First-principles data

LiLaTi2O6 [I-42m], at 1.5 GPa by PET-OMat-S (machine-learned potential) => cell volume per atom 11 Å^3/atom
SnCdSe2 [R3m] by GGA-PBEsol => cell volume per atom 28 Å^3/atom
LiFeP [P4/nmm] by GGA-PBEsol => cell volume per atom 13 Å^3/atom
ordered In0.75Ga0.25P [Cm] by r²SCAN => cell volume per atom 24 Å^3/atom
ZrMoN2 [P-6m2], ε_biax = -1% in the (0001) plane by GGA-PBEsol => cell volume per atom 11 Å^3/atom
ordered Sn0.25Ge0.625Si0.125 [Pm] by PET-OMAD-S (machine-learned potential) => cell volume per atom 25 Å^3/atom
Nb2Ti2CN3 [Cmmm], -0.75% [001] uniaxial strain by GGA-PBEsol => cell volume per atom 10 Å^3/atom
ScCu4In3O8 [C2/m], ε_biax = -0.8% in the (001) plane by GGA-PBE => cell volume per atom 14 Å^3/atom
Pt2NiCuAl12 [P3m1], at 20 GPa by r²SCAN => cell volume per atom 13 Å^3/atom
MgCd2Zn3O6 [C222] by SevenNet-0 (machine-learned potential) => cell volume per atom 14 Å^3/atom
ErS [F-43m], ε_biax = -1.5% in the (001) plane by PET-OMat-S (machine-learned potential) => cell volume per atom 27 Å^3/atom; vs experiment: unstrained ErS (Fm-3m): volume 20.15 Å³/atom (diffraction)
Fe5Co3Ni2 [Cmmm], ε_biax = +2% in the (001) plane by EAM (force field) => cell volume per atom 11 Å^3/atom
ordered In0.5GaAl0.5O3 [R3], R3 ordering, 42% unlike pairs by GGA-PBE => cell volume per atom 10 Å^3/atom
PbTi2SnO6 [P4mm] by GGA-PBEsol => cell volume per atom 13 Å^3/atom
Al6As5Sb [P3m1], +1% biaxial strain in the (0001) plane by GGA-PBE => cell volume per atom 25 Å^3/atom
CoAu2Ag [Pmm2], ε_biax = +1.5% in the (001) plane by GGA-PBE => cell volume per atom 17 Å^3/atom
L10 NiCu by MEAM (force field) => cell volume per atom 11 Å^3/atom
tetragonal perovskite SrSnO3 by GGA-PBEsol => cell volume per atom 13 Å^3/atom; vs experiment: SrSnO3 (Pnma): volume 13.07 Å³/atom (diffraction)
FeMo2 [P-3m1], P-3m1 ordering, 67% unlike pairs by EAM (force field) => cell volume per atom 14 Å^3/atom
Al2GaBNP3 [Amm2] by SevenNet-0 (machine-learned potential) => cell volume per atom 16 Å^3/atom
ordered K0.5Rb0.5Au [Fm-3m] by GGA-PBE => cell volume per atom 35 Å^3/atom
K2PbIF6 [Fm-3m] by LDA => cell volume per atom 21 Å^3/atom
ordered Sc0.5Al0.5N [R-3m], ε_biax = -1% in the (10-10) plane by GGA-PBEsol => cell volume per atom 10 Å^3/atom
GeSiS2Se2 [C2], C2 order with 67% unlike pairs by LDA => cell volume per atom 23 Å^3/atom